MACE-MPA-0 (machine-learned potential) gives TiW2 (Cmmm) (-0.75% biaxial strain in the (001) plane) an atomic volume of 16.0 Å³/atom.
PET-OMAD-S (machine-learned potential) gives ordered SnS$_{0.5}$Se$_{0.5}$ (R$\bar{3}$m, No. 166) (R$\bar{3}$m configuration, 12% heteroatomic pairs) an atomic volume of 24.9 Å³/atom.
PET-OMAD-S (machine-learned potential) gives Sr$_2$ZnS$_3$ (Pnma, No. 62) (biaxially strained by +2.4% in the (001) plane) an atomic volume of 23.5 Å³/atom.
PET-MAD-S 1.6 (machine-learned potential) predicts that LaAgZn (P-6m2) has an atomic volume of 23.5 Å³/atom.
LDA gives 1T-PtS$_2$ (remark: doubtful: it relaxed to a cell whose proportions differ from the given one's by over 8%) an atomic volume of 16.5 Å³/atom. Measurements on it find a volume of 18.26 Å³/atom (diffraction).
EAM (force field) predicts that NiPtAl$_6$ (P$\bar{6}$m2, No. 187) has an atomic volume of 16.9 Å³/atom.
PBEsol predicts that Cd$_2$SnGeO$_6$ (R3, No. 146) (P = 4 GPa) has an atomic volume of 11.8 Å³/atom.
PBEsol gives Pt$_2$CuAl (I$\bar{4}$m2, No. 119) an atomic volume of 13.9 Å³/atom.
LDA gives C15 CaAl$_2$ an atomic volume of 20.1 Å³/atom. Experiment gives it a volume of 21.49 Å³/atom (diffraction).
PET-OMAD-S (machine-learned potential) gives Al$_4$NPAs$_2$ (R3m, No. 160) (P = 3 GPa) an atomic volume of 18.3 Å³/atom.
vdW-DF-C09 gives Sr$_2$TiSnO$_6$ (Fm$\bar{3}$m, No. 225) (P = 6 GPa) an atomic volume of 12.3 Å³/atom.
PET-MAD-S 1.6 (machine-learned potential) gives YScAlN$_3$ (Imm2, No. 44) (biaxially strained by +3.6% in the (001) plane) an atomic volume of 12.3 Å³/atom.
r²SCAN gives VFe (Pm-3m) (remark: doubtful) an atomic volume of 12.9 Å³/atom. Experiment gives it a volume of 12.32 Å³/atom (diffraction).
SevenNet-0 (machine-learned potential) gives La2WMoN6 (Pmm2) (at 10 GPa) an atomic volume of 12.7 Å³/atom.
SCAN gives InAlO$_3$ (R3m, No. 160) an atomic volume of 10.8 Å³/atom.
PBEsol gives Li$_2$CdPb (Fm$\bar{3}$m, No. 225) an atomic volume of 19.1 Å³/atom. As measured, Li2CdPb (Fm-3m) has a volume of 18.71 Å³/atom (diffraction).
SevenNet-l3i5 (machine-learned potential) gives Al$_3$Ta$_3$N$_8$ (Pm, No. 6) an atomic volume of 13.6 Å³/atom.
PBE+D3(BJ) predicts that ordered SnS$_{1.25}$Se$_{0.75}$ (Cm, No. 8) (P = 4 GPa) has an atomic volume of 21.7 Å³/atom.
PBE+D3(BJ) gives 1T'-TaTe2 (C2/m) (+2.4% biaxial strain in the (001) plane) an atomic volume of 26.2 Å³/atom. As measured, unstrained TaTe2 (C2/m) has a volume of 26.32 Å³/atom (diffraction).
PBE predicts that WTiC (Pna2$_1$, No. 33) (biaxially strained by +0.75% in the (001) plane) has an atomic volume of 12.7 Å³/atom.
PBEsol gives Y$_2$NiAlO$_6$ (R$\bar{3}$, No. 148) (biaxially strained by -2% in the (0001) plane) an atomic volume of 10.0 Å³/atom.
r²SCAN gives ordered CdSe$_{0.5}$Te$_{0.5}$ (R$\bar{3}$m, No. 166) an atomic volume of 25.5 Å³/atom.
PBE+D3(BJ) gives BiTe (Fm-3m) an atomic volume of 32.9 Å³/atom. When it is measured, the volume is 33.85 Å³/atom (diffraction).
MEAM (force field) predicts that Ni$_3$Pd (Cmmm, No. 65) (P = 16 GPa) has an atomic volume of 11.3 Å³/atom.